First-principles data

compound	symmetry	case	theory	result	measured
ScGaAlN3	I4mm	at 2.5 GPa	r2SCAN	cell parameter a 3.045 Å; lattice parameter c 12.61 Å; mass per unit volume 5.221 g/cc; average nearest-neighbor distance 2.024 Å; shortest Al nearest-neighbour distance 1.972 Å; longest Al bond length in the first coordination shell 2.153 Å	-
TeO2	C2	-1.5% biaxial strain in the (100) plane	r2SCAN	cell parameter a 7.827 Å; unit cell dimension b 4.589 Å; lattice parameter c 5.281 Å; mass per unit volume 5.612 g/cc; average nearest-neighbor distance 1.884 Å; shortest Te nearest-neighbour distance 1.851 Å	unstrained TeO2 (α (paratellurite), P41212): density = 6 g/cm³ (single crystal)
1T-SnSe2	P-3m1	-	r2SCAN+D3(BJ)	cell parameter a 3.824 Å; lattice parameter c 6.229 Å; mass per unit volume 5.822 g/cc; average nearest-neighbor distance 2.712 Å; mean nearest-neighbour (NN) distance of tin for a coordination number of 6 2.712 Å	a = 3.811 Å (CdI2 type (C6)), density = 6.01 g/cm³ (trigonal)
NbWRu6Si4	I4/mmm	-1% uniaxial strain along [001]	PBEsol	cell parameter a 4.090 Å; lattice parameter c 18.79 Å; mass per unit volume 10.52 g/cc; average nearest-neighbor distance 2.518 Å; shortest Nb nearest-neighbour distance 2.751 Å; longest Nb bond length in the first coordination shell 3.199 Å	-
RhCu5	P4/mmm	-	r2SCAN	cell parameter a 2.597 Å; lattice parameter c 10.60 Å; mass per unit volume 9.772 g/cc; average nearest-neighbor distance 2.526 Å	-
Al4NSb3	I-42m	-	r2SCAN	cell parameter a 5.744 Å; lattice parameter c 11.11 Å; mass per unit volume 4.416 g/cc; average nearest-neighbor distance 2.224 Å; shortest Al nearest-neighbour distance 1.955 Å; longest Al bond length in the first coordination shell 1.955 Å	-
RuGa2	Fddd	+1.5% biaxial strain in the (001) plane	r2SCAN	cell parameter a 4.799 Å; unit cell dimension b 8.312 Å; lattice parameter c 8.604 Å; mass per unit volume 9.310 g/cc; average nearest-neighbor distance 2.550 Å; shortest Ga nearest-neighbour distance 2.550 Å	RuGa2 (orthorhombic TiSi2 type, Fddd): a = 8.19, c = 8.712 Å (ceramic, powder XRD, on the paper's own axes)
Hf2Ge	I4/mcm	-1% biaxial strain in the (001) plane	r2SCAN	cell parameter a 6.541 Å; lattice parameter c 5.304 Å; mass per unit volume 12.57 g/cc; average nearest-neighbor distance 2.755 Å; shortest Hf nearest-neighbour distance 2.806 Å; longest Hf bond length in the first coordination shell 3.498 Å	unstrained Hf2Ge (CuAl2 type, I4/mcm): a = 6.574, c = 5.361 Å
ZnN2F2	C2/m	-	rVV10	cell parameter a 5.580 Å; unit cell dimension b 3.222 Å; mass per unit volume 3.093 g/cc; average nearest-neighbor distance 1.697 Å; conventional unit cell angle β 90.64 deg; shortest F nearest-neighbour distance 2.092 Å	-
BaCaGeS4	P2_1/m	-	r2SCAN	cell parameter a 6.655 Å; unit cell dimension b 6.760 Å; lattice parameter c 8.394 Å; mass per unit volume 3.492 g/cc; average nearest-neighbor distance 2.418 Å; conventional unit cell angle β 107.7 deg	-
Ca2PtPd	Fm-3m	-	r2SCAN	cell parameter a 6.954 Å; mass per unit volume 7.539 g/cc; average nearest-neighbor distance 3.011 Å	-
Co2B	I4/mcm	-	r2SCAN	cell parameter a 4.920 Å; lattice parameter c 4.260 Å; mass per unit volume 8.289 g/cc; average nearest-neighbor distance 2.116 Å; shortest Co nearest-neighbour distance 2.116 Å; longest Co bond length in the first coordination shell 2.701 Å	a = 5.016, c = 4.22 Å (CuAl2 type, X-ray powder diffraction), density = 8100 kg/m³, or 8.1 g/cm³